Calculated properties

crystal  symmetry  case  functional  result  observed
(N2O)(CF4)2(PF5)5  R3m  -  r²SCAN+rVV10  average volume per atom 13 Å³/atom  -
Y2V2Si3O12  I4_1/acd  ion: Cu, by: interstitial, directions: 1  a search for hops corrected in HSE06 (with a learned potential, which alone relaxed some or all structures)  HSE06 migration barrier of interstitial Cu along the lowest-energy path 3.94 eV  -
Li2CuI3  Cmc21  -  r²SCAN+rVV10  modulus of rigidity 7 GPa; Young's modulus 20 GPa  -
Sr6AlZr2Ge2TaO18  I4/m  -  HSE  calculated bandgap 5.4 eV  -
Al3RuO6  C2  -  HSE  calculated bandgap 1.9 eV  -
Na2Sr3LaCuZn4Si5  R3m  -  r²SCAN+rVV10  modulus of rigidity 37 GPa; Young's modulus 88 GPa  -
Na2Cu(SO4)2  C2/m  -  r²SCAN+U+rVV10  crystal density 3.05 g/cm^3; energy relative to competing phases 18 meV atom⁻¹  -
PaOI3  C2/m  (20-3) face  r²SCAN+rVV10  surface energy per unit area 0.1 J m⁻²  -
hexagonal WS2  -  -  HSE  calculated lowest direct bandgap 2.23 eV; calculated energy gap including spin-orbit interaction 1.71 eV  smallest direct gap = 2.0 eV (300 K, A exciton transition energy, exciton binding not added), band gap = 1.35 eV (2H)
Hf2ZrC3  Immm  -  RPBE  nitrogen adsorption energy calculated with the RPBE functional -0.01 eV  -
W4BeB4  C2/m  (11-2) face  r²SCAN  work function Φ 4.7 eV  -
Cu6GaGe  R-3m  (12-38) face  r²SCAN  work function Φ 4.6 eV  -
Cu16ZnGa6ZrB8S32  I-4  -  r²SCANh  calculated energy gap including spin-orbit interaction 1.62 eV; crystal density 4.27 g/cm^3; energy relative to competing phases 25 meV atom⁻¹  -
TlLaSc7In7F48  R3  -  r²SCAN0  average volume per atom 16 Å³/atom  -
MnNi2Sn2  P-3m1  (0001) surface  r²SCAN  surface energy per unit area 0.8 J m⁻²  -
AgCd2AlS4  Pmn2_1  -  r²SCAN+rVV10  crystal density 4.41 g/cm^3; energy relative to competing phases -2 meV atom⁻¹; E_coh per atom 3.58 eV atom⁻¹  -